At the LDA level, titanium disulfide (Pa$\bar{3}$) shows a mean atomic volume of 17.1 Å³/atom. Experiment gives TiS2 (C2/m) a volume of 39.12 Å³/atom (diffraction).
At the WC level, Zr$_3$CN$_2$ (C2/m) shows a DOS near E$_F$ (about ±0.4 eV) of 0.289 states/eV per atom.
At the BLYP level, a sheet of As2SeS2 shows an electron band mass of 1.34 mₑ.
According to PBE, TiHfCN (P4/mmm) (under biaxial strain of +1.5% in the (001) plane) has a calculated band gap of 0.00 eV.